First-principles data

Within PBE+D3(BJ), orthorhombic GaInPSb (Pmm2) is found to have a volume per atom of 27.3 Å^3/atom.
tetragonal Au3Co3Ru2 (P4mm) was studied in DFT-PBEsol, where its volume per atom equals 13.8 Å^3/atom.
Within DFT-PBEsol, tetragonal ordered Hf0.25Zr0.75O2 (P-4m2) (-1.6% biaxial strain in the (001) plane) is found to have a volume per atom of 10.8 Å^3/atom.
Pt3S2Se4 (Cm) (-1% uniaxial strain along [001]) was studied in GFN1-xTB (tight binding) (remark: doubtful: it relaxed to a cell whose proportions differ from the given one's by over 8%), where its volume per atom equals 18.9 Å^3/atom.
trigonal elemental selenium (+0.8% uniaxial strain along [11-20]) was studied in PBE+D3(BJ), where its volume per atom equals 24.5 Å^3/atom. Measurements on unstrained Se (P3121) find a volume of 27.26 Å³/atom (diffraction).
tetragonal V6Na3N11 (P4bm) (+1.2% biaxial strain in the (100) plane) was studied in DFT-PBEsol, where its volume per atom equals 14.0 Å^3/atom.
rhombohedral ordered Zr0.4Ti0.6N (R-3m) (at 6 GPa) was studied in PET-OMat-S (machine-learned potential), where its volume per atom equals 10.4 Å^3/atom.
Within SevenNet-0 (machine-learned potential), orthorhombic SnGe2O6 (C222) is found to have a volume per atom of 18.7 Å^3/atom.